PBE+D3(BJ) run on otavite (CdCO3) [R-3c], substitutional boron on the carbon site, with 12.5% boron finished: maximum site-projected spin moment = 0.202 μ_B
r²SCAN+rVV10 run on Hf12AsS20Se3 [R3] finished: maximum site-projected spin moment = 0.273 μ_B
rev-vdW-DF2 run on AlPS4 [I222], substitutional iodine on the sulfur site, with 4.17% iodine finished: maximum site-projected spin moment = 0.208 μ_B
HSE06 run on O'3-NaNiO2 finished: maximum site-projected spin moment = 0.884 μ_B; vs expt.: ordered moment = 1 μB (monoclinic Jahn-Teller distorted layered structure, powder, for Ni, neutron diffraction)
PBE run on MgMnF4 [Cmmm] finished: maximum site-projected spin moment = 4.583 μ_B
PBEsol run on (100)-oriented MgFeF4 surface [Cmmm], 13.3 Å thick layer finished: maximum site-projected spin moment = 3.395 μ_B
rev-vdW-DF2 run on CrPSe4 [C2/m], two-dimensional (2D) nanosheet, 1L finished: maximum site-projected spin moment = 2.815 μ_B
HSE06 run on MnBi2Te4 [R-3m] finished: maximum site-projected spin moment = 4.471 μ_B; vs expt.: ordered moment = 4.04 μB (for Mn, 10 K, neutron powder diffraction)
vdW-DF2 run on (11-20)-oriented CsNiCl3 surface [P63/mmc], 10.6 Å thick layer finished: maximum site-projected spin moment = 1.429 μ_B
PBEsol run on (110)-oriented VNiSi surface [F-43m], 3.8 Å thick layer finished: maximum site-projected spin moment = 0.895 μ_B
HSE03 run on chromite (FeCr2O4) finished: maximum site-projected spin moment = 3.254 μ_B
PBE run on NiN2O6 [Pa-3] finished: maximum site-projected spin moment = 1.582 μ_B
PBEsol run on gaspéite (NiCO3) finished: maximum site-projected spin moment = 1.557 μ_B; vs expt.: ordered moment = 1.9 μB (for Ni, at 4.5 K, by neutron diffraction, on a powder)
r2SCAN run on Cr3AlO4Cl4 [Amm2], two-dimensional (2D) nanosheet, 1L finished: maximum site-projected spin moment = 2.910 μ_B
LDA run on (001)-oriented KFeCl3 surface [Pnma], 7.1 Å thick layer finished: maximum site-projected spin moment = 3.455 μ_B
PBEsol run on In5AlN6 [P3m1], neutral indium vacancy (site 2 of 5), 36-atom supercell (remark: doubtful) finished: maximum site-projected spin moment = 0.496 μ_B
LDA+U run on CrOCl [Pmmn], two-dimensional (2D) nanosheet, thickness of 2 layers finished: maximum site-projected spin moment = 3.015 μ_B
BLYP run on CrTaO4 [I41md] finished: maximum site-projected spin moment = 2.744 μ_B
LDA run on (110)-oriented IrMn surface [P4/mmm], 3.7 Å thick layer (remark: doubtful) finished: maximum site-projected spin moment = 2.967 μ_B
PBE run on rock-salt BaTe [Fm-3m], neutral C interstitial, 32-atom cell (remark: doubtful) finished: maximum site-projected spin moment = 0.425 μ_B
r2SCAN run on RbAgO [I4/mmm], Co substituting for Ag, 1 in 12 finished: maximum site-projected spin moment = 1.885 μ_B
PBE run on BP, neutral boron vacancy in a sheet, 32-atom supercell finished: maximum site-projected spin moment = 0.111 μ_B
r2SCAN run on MgS [P63mc], Li substituting for Mg (site 4 of 4), 1 in 24 finished: maximum site-projected spin moment = 0.168 μ_B
HSE06 run on hexagonal-diamond Ge [P63/mmc], neutral Ge interstitial, 48-atom cell finished: maximum site-projected spin moment = 0.001 μ_B